Calculated properties

V2Mn3Al (No. 123) was studied in r2SCAN (remark: doubtful), where its density of states within about 0.2 eV of the Fermi level equals 0.444 states/eV per atom, its spin polarisation near the Fermi level equals 24.83 % and its largest spin moment on one atom equals 3.200 μB.

LaSc2Al3 (P4/mmm) was studied in HSE06 (remark: without LO-TO splitting), where its top optical phonon equals 274 cm⁻¹.

TiCoGe (No. 194) was studied in HISS, where its calculated band gap equals 0.0 eV.

Within PET-MAD-S 1.6 (machine-learned potential), Be2SiCN4 (No. 24) (remark: doubtful: the cell and its end members may not have kept one structure) is found to have an energy of mixing from BeCN2 and BeSiN2 in the I-42d structure of 186.9 meV/atom.

HfGaZn (No. 74) was studied in PET-OMat-S (machine-learned potential), where its volume equals 17 Å³ per atom.

VCr3Ru4 (Im-3m) was studied in PET-OMat-S (machine-learned potential), where its elastic Debye temperature equals 374.5 K.

Al4BAs3Sb2 (No. 160) was studied in r2SCAN, where its energy of formation equals -0.2 eV per atom.

Within HSE06+D3(BJ), 1T-NbTe2 (P-3m1) (-1% uniaxial strain along [1-100]) is found to have a calculated band gap of 0.0 eV. As measured, unstrained NbTe2 (C2/m) has a band gap of 0 eV (a metal, no gap).

Within OFR2, GaAl5Sb5As (No. 8) is found to have a calculated smallest direct gap of 1.041 eV.

ordered AlAs0.25Sb0.75 (No. 38) (at a pressure of 1 GPa) was studied in r2SCAN, where its lowest optical phonon at the zone centre (negative if imaginary) equals 53.16 cm⁻¹, its mean lattice thermal conductivity at 300 K equals 41.09 W/(m K) and its mean lattice thermal conductivity at 300 K with a single isotope of each element equals 42.12 W/(m K).

PtS2Cl2 (C2/m) was studied in HSE06+D3, where its calculated band gap equals 1.4 eV.

Ir2NiSi6 (No. 164) was studied in HSE06, where its density of states within about 0.2 eV of the Fermi level equals 0.197 states/eV per atom.

Within PBEsol, KNaLiP (No. 160) is found to have an elastic constant C44 of 6.82 GPa, a Poisson's ratio (Hill average) of 0.229, a longitudinal speed of sound in a polycrystal of 4.592 km/s, a transverse speed of sound in a polycrystal of 2.722 km/s and an elastic Debye temperature of 303.7 K.

Ca4ZnSe5 (No. 166) was studied in MACE-MPA-0 (machine-learned potential) (remark: without LO-TO splitting), where its top optical phonon equals 257 cm⁻¹.

Within r²SCAN+SOC, Zn3PtSn8 (No. 221) is found to have a calculated band gap of 0.0 eV.

VCu (No. 123) (lattice parameters set to VPt values) was studied in PET-OMat-S (machine-learned potential) (remark: without LO-TO splitting), where its top optical phonon equals 214 cm⁻¹.